Relaxed structures from a DFT study of Fe on Li's site in LiNbO3 (R3c)

They can include metastable forms and reference structures, such as a clean host or a free molecule. Learned potentials proposed many of the starting structures, and made any amorphous part.

A periodic cell (FeLi15Nb16O48, charge +5, net moment 4 μB), relaxed in DD-RSH-CAM with forces of up to 0.15 eV/Å left:
80
Lattice="-5.1376 -8.8986 0 -10.2753 0 0 -5.1376 -2.9662 -9.2559" pbc="T T T"
Li -12.832 -7.356 -9.246
Nb -17.714 -10.35 -8.685
Nb -15.519 -6.204 -8.708
Nb -12.901 -10.273 -8.562
Nb -10.306 -6.01 -8.573
O -14.96 -4.317 -7.783
O -6.473 -2.738 -7.768
O -17.352 -8.888 -7.665
O -12.222 -8.845 -7.655
O -14.387 -7.203 -7.68
O -9.248 -7.213 -7.658
O -6.749 -6.178 -7.663
O -9.609 -4.419 -7.686
O -11.805 -2.771 -7.656
O -14.414 -10.595 -7.591
O -11.879 -6.159 -7.639
O -9.316 -10.514 -7.548
Li -7.644 -4.568 -7.025
Li -15.34 -8.774 -6.906
Li -10.294 -8.769 -6.908
Li -12.663 -4.414 -6.805
Nb -10.158 -3.156 -6.362
Nb -12.855 -7.389 -6.195
Nb -7.748 -7.449 -6.196
Nb -5.224 -2.907 -6.092
O -13.901 -8.677 -5.373
O -8.775 -8.729 -5.361
O -16.369 -7.745 -5.363
O -11.275 -4.239 -5.364
O -13.828 -3.184 -5.385
O -16.115 -10.416 -5.272
O -11.235 -7.652 -5.311
O -13.444 -5.856 -5.347
O -8.301 -5.924 -5.307
O -6.17 -4.285 -5.312
O -8.656 -3.215 -5.324
O -10.999 -10.341 -5.23
Li -10.279 -5.954 -4.764
Li -15.37 -5.929 -4.706
Li -12.996 -10.362 -4.641
Li -7.773 -10.357 -4.647
Nb -10.353 -8.891 -3.896
Nb -15.412 -8.811 -3.88
Nb -7.656 -4.472 -3.901
Nb -12.83 -4.428 -3.899
O -12.226 -2.895 -3.068
O -9.264 -1.259 -3.06
O -6.734 -9.097 -2.998
O -9.646 -7.363 -3.013
O -14.767 -7.317 -3.024
O -11.819 -5.722 -3.03
O -6.698 -5.736 -2.98
O -9.335 -4.677 -2.992
O -4.178 -4.666 -3
O -7.133 -2.933 -2.982
O -4.14 -1.259 -3.013
O -11.91 -9.077 -2.948
Li -12.849 -7.367 -2.476
Li -10.272 -2.881 -2.545
Li -7.637 -7.453 -2.389
Li -5.149 -2.946 -2.316
Nb -10.175 -5.942 -1.78
Nb -5.059 -5.883 -1.623
Nb -7.722 -1.534 -1.608
Nb -2.659 -1.472 -1.648
O -11.244 -7.271 -0.751
O -8.279 -8.867 -0.692
O -6.032 -7.314 -0.707
O -13.777 -6.175 -0.697
O -8.632 -6.176 -0.697
O -10.957 -4.485 -0.725
O -5.743 -4.409 -0.695
O -8.755 -2.761 -0.695
O -3.595 -2.764 -0.738
O -11.196 -1.653 -0.727
O -6.128 -1.708 -0.703
O -13.637 -8.888 -0.612
Li -5.07 -0.096 -0.161
Fe -0.085 -0.059 -0.082
Li -2.678 -4.472 0.001

A periodic cell (FeLi15Nb16O48, charge +4, net moment 3 μB), relaxed in DD-RSH-CAM with forces of up to 0.15 eV/Å left:
80
Lattice="-5.1376 -8.8986 0 -10.2753 0 0 -5.1376 -2.9662 -9.2559" pbc="T T T"
Li -12.809 -7.275 -9.253
Li -7.802 -7.394 -9.236
Li -10.174 -3.074 -9.241
Nb -17.674 -10.33 -8.702
Nb -12.998 -10.172 -8.697
Nb -15.48 -6.014 -8.584
Nb -10.274 -5.934 -8.521
O -9.323 -10.801 -7.785
O -14.931 -4.227 -7.777
O -14.446 -10.617 -7.677
O -17.365 -8.868 -7.666
O -12.249 -8.861 -7.654
O -11.904 -6.181 -7.664
O -6.778 -6.154 -7.665
O -9.688 -4.408 -7.651
O -11.832 -2.776 -7.668
O -9.257 -7.217 -7.649
O -14.417 -7.138 -7.637
O -6.786 -2.826 -7.559
Li -12.755 -4.453 -7.004
Li -7.831 -4.53 -6.937
Li -15.411 -8.897 -6.808
Li -10.4 -8.692 -6.829
Nb -12.865 -7.385 -6.202
Nb -7.719 -7.427 -6.209
Nb -10.251 -2.98 -6.197
Nb -5.134 -3.056 -6.098
O -10.89 -10.382 -5.402
O -16.003 -10.348 -5.36
O -13.881 -8.681 -5.362
O -8.749 -8.715 -5.362
O -16.378 -7.668 -5.354
O -11.227 -7.657 -5.34
O -13.453 -5.877 -5.324
O -8.309 -5.894 -5.324
O -11.278 -4.261 -5.31
O -13.762 -3.191 -5.294
O -8.625 -3.223 -5.346
O -6.094 -4.345 -5.235
Li -10.268 -5.942 -4.82
Li -12.886 -10.369 -4.695
Li -17.953 -10.322 -4.686
Li -15.361 -6.032 -4.616
Nb -15.419 -8.913 -3.92
Nb -10.282 -8.876 -3.912
Nb -7.668 -4.502 -3.909
Nb -12.83 -4.406 -3.912
O -11.896 -9.143 -3.054
O -6.777 -9.15 -3.063
O -14.83 -7.386 -3.022
O -9.66 -7.372 -3.03
O -11.838 -5.758 -2.986
O -6.735 -5.764 -2.955
O -9.349 -4.667 -3.017
O -4.164 -4.722 -2.979
O -7.092 -2.957 -3.015
O -12.218 -2.947 -2.988
O -9.261 -1.287 -3.04
O -4.124 -1.285 -3.019
Li -12.899 -7.467 -2.509
Li -7.698 -7.472 -2.51
Li -10.266 -2.868 -2.418
Li -5.116 -2.979 -2.287
Nb -10.301 -5.825 -1.774
Nb -7.657 -1.565 -1.663
Nb -5.081 -5.901 -1.606
Nb -2.651 -1.45 -1.638
O -13.511 -8.861 -0.749
O -8.309 -8.832 -0.729
O -11.19 -7.244 -0.734
O -13.787 -6.193 -0.67
O -8.649 -6.087 -0.731
O -10.893 -4.376 -0.715
O -5.737 -4.441 -0.705
O -8.732 -2.723 -0.712
O -3.581 -2.747 -0.712
O -6.084 -1.734 -0.721
O -11.187 -1.556 -0.713
O -6.04 -7.359 -0.617
Fe -10.172 -0.03 -0.093

A periodic cell (FeLi15Nb16O48, charge +3, net moment 4 μB), relaxed in DD-RSH-CAM with forces of up to 0.19 eV/Å left:
80
Lattice="-5.1376 -8.8986 0 -10.2753 0 0 -5.1376 -2.9662 -9.2559" pbc="T T T"
Li -12.774 -7.384 -9.251
Fe -10.337 -11.796 -9.218
Nb -15.493 -6.189 -8.716
Nb -17.871 -10.377 -8.576
Nb -12.917 -10.306 -8.547
Nb -10.27 -5.912 -8.525
O -9.362 -10.747 -7.755
O -6.62 -2.755 -7.767
O -12.232 -8.847 -7.668
O -14.41 -7.221 -7.68
O -9.238 -7.208 -7.675
O -11.884 -6.178 -7.655
O -6.726 -6.157 -7.669
O -9.66 -4.399 -7.661
O -11.819 -2.784 -7.664
O -14.462 -10.613 -7.638
O -17.398 -8.891 -7.646
O -14.742 -4.429 -7.645
Li -10.275 -8.823 -7.026
Li -7.688 -4.432 -7.005
Li -12.728 -4.466 -6.9
Li -15.415 -8.907 -6.816
Nb -12.842 -7.379 -6.205
Nb -7.726 -7.408 -6.203
Nb -10.263 -2.967 -6.203
Nb -5.126 -2.873 -6.142
O -16.013 -10.34 -5.359
O -13.87 -8.68 -5.371
O -16.37 -7.656 -5.356
O -13.462 -5.855 -5.361
O -6.119 -4.231 -5.378
O -10.941 -10.295 -5.303
O -8.739 -8.693 -5.345
O -11.235 -7.63 -5.305
O -8.311 -5.88 -5.333
O -11.304 -4.249 -5.338
O -8.652 -3.202 -5.33
O -13.799 -3.127 -5.295
Li -15.383 -5.951 -4.691
Li -10.275 -5.904 -4.72
Li -12.921 -10.367 -4.632
Li -17.942 -10.316 -4.647
Nb -15.405 -8.88 -3.92
Nb -10.316 -8.902 -3.907
Nb -7.699 -4.466 -3.926
Nb -12.812 -4.425 -3.901
O -9.245 -1.282 -3.061
O -11.891 -9.103 -2.984
O -6.748 -9.143 -3.04
O -14.796 -7.368 -3.05
O -9.643 -7.367 -3.011
O -11.822 -5.738 -3.029
O -6.696 -5.733 -3.025
O -9.32 -4.701 -3.015
O -4.176 -4.681 -3.016
O -12.205 -2.934 -2.996
O -7.106 -2.926 -3.021
O -4.125 -1.261 -3.009
Li -10.239 -2.946 -2.505
Li -12.881 -7.402 -2.402
Li -7.636 -7.44 -2.398
Li -5.142 -2.95 -2.312
Nb -10.24 -6.027 -1.709
Nb -5.089 -5.872 -1.651
Nb -7.712 -1.55 -1.627
Nb -2.611 -1.453 -1.622
O -13.632 -8.94 -0.673
O -8.314 -8.858 -0.721
O -11.315 -7.258 -0.741
O -6.087 -7.303 -0.734
O -13.807 -6.196 -0.718
O -8.66 -6.174 -0.712
O -10.95 -4.458 -0.744
O -5.734 -4.422 -0.716
O -8.743 -2.804 -0.743
O -3.571 -2.751 -0.724
O -6.116 -1.721 -0.711
O -11.169 -1.58 -0.65
Li -2.702 -4.466 -0.017
Li -5.111 -0.068 -0.002
